Simulation summary

Q: What does PBEsol give for DyRhZn2 (Fm-3m)?
A: The mean atomic volume is 16.4 Å3/atom.

Q: What does PBEsol give for W2Re4CN (P-6m2)?
A: The mean atomic volume is 12.4 Å3/atom.

Task: estimate the HSE06 result for tetragonal spinel zinc germanate.
Answer: mean atomic volume 10.4 Å3/atom
Experiment gives Zn2GeO4 (R-3) a volume of 13.41 Å³/atom (diffraction).

Task: estimate the r²SCAN result for CoNi3Ge3Sb9 (R-3).
Answer: mean atomic volume 22.1 Å3/atom

Q: What does PBEsol give for Li2Pt2As (Immm)?
A: The mean atomic volume is 16.3 Å3/atom.

Q: What does r²SCAN give for CaFeH3 (Pm-3m)?
A: The mean atomic volume is 8.6 Å3/atom.

Q: What does r²SCAN give for YV(BO3)2 (R-3)?
A: The mean atomic volume is 10.3 Å3/atom.

Q: What does HSE06 give for InWO4 (C2/m)?
A: The mean atomic volume is 11.9 Å3/atom.

Task: estimate the HSE06+D3 result for Bi3InS6 (R3m).
Answer: mean atomic volume 23.8 Å3/atom

Q: What does r2SCAN+D4 give for Ta2O3(SeO3)2 (C2/m)?
A: The mean atomic volume is 15.8 Å3/atom.

Task: estimate the r2SCAN+rVV10 result for B3ON2F (P212121).
Answer: mean atomic volume 10.2 Å3/atom

Task: estimate the r²SCAN result for Y2Si2O7 (yttrium disilicate) (P4_12_12).
Answer: mean atomic volume 12.2 Å3/atom
When Y2Si2O7 (C2/m) is measured, the volume is 12.92 Å³/atom (280 K, diffraction).

Task: estimate the r2SCAN+rVV10 result for In5Bi3 (I4/mcm).
Answer: mean atomic volume 28.2 Å3/atom

Task: estimate the r²SCAN result for MgGa2O4 (magnesium gallate) (P4_122).
Answer: mean atomic volume 10.1 Å3/atom

Task: estimate the r2SCAN+D4 result for IO2F (iodyl fluoride) (Pca2_1).
Answer: mean atomic volume 16.2 Å3/atom

Q: What does r²SCAN give for Mg2Cu2Be15 (R-3m)?
A: The mean atomic volume is 9.7 Å3/atom.

Q: What does r2SCAN+rVV10 give for ScSbSe3 (Pnma)?
A: The mean atomic volume is 26.7 Å3/atom.

Q: What does r²SCAN give for TiMnH4 (P4/mmm)?
A: The mean atomic volume is 6.9 Å3/atom.

Q: What does r2SCAN+U give for Cu6ThO8 (Fm-3m)?
A: The mean atomic volume is 14.0 Å3/atom.

Q: What does r²SCAN give for zinc blende beryllium oxide?
A: The mean atomic volume is 6.8 Å3/atom.
When BeO (P63mc) is measured, the volume is 6.90 Å³/atom (diffraction).

Q: What does r²SCAN give for BeZr6Cl12 (R-3)?
A: The mean atomic volume is 25.8 Å3/atom.

Q: What does PBEsol give for Ti2GaB2 (P-6m2)?
A: The mean atomic volume is 11.7 Å3/atom.

Q: What does r²SCAN give for Sc2Mg6N (P-3m1)?
A: The mean atomic volume is 20.4 Å3/atom.

Q: What does r²SCAN give for Mn2CoPd (Fm-3m)?
A: The mean atomic volume is 13.5 Å3/atom.

Q: What does r²SCAN give for CoNi6Zn (Fm-3m)?
A: The mean atomic volume is 10.8 Å3/atom.

Q: What does r²SCAN give for ScPt2Zn (Fm-3m)?
A: The mean atomic volume is 15.8 Å3/atom.

Task: estimate the r2SCAN+rVV10 result for InSi2P (Pmm2).
Answer: mean atomic volume 22.6 Å3/atom

Task: estimate the HSE06 result for Bi2WO6 (bismuth tungstate) (Aea2).
Answer: mean atomic volume 14.1 Å3/atom
Experiment gives Bi2WO6 (Pca21) a volume of 13.53 Å³/atom (296 K, diffraction).

Q: What does r2SCAN+rVV10 give for chalcopyrite NaPN2 (I-42d)?
A: The mean atomic volume is 10.7 Å3/atom.
In the lab, NaPN2 (I-42d) shows a volume of 10.78 Å³/atom (diffraction).

Q: What does r²SCAN give for CuNi6O12 (C2/m)?
A: The mean atomic volume is 10.0 Å3/atom.

Q: What does r²SCAN give for CsRbHfMoN4 (P2_13)?
A: The mean atomic volume is 20.8 Å3/atom.

Task: estimate the r2SCAN+rVV10 result for BaTe3 (barium tritelluride) (P-42_1m).
Answer: mean atomic volume 35.2 Å3/atom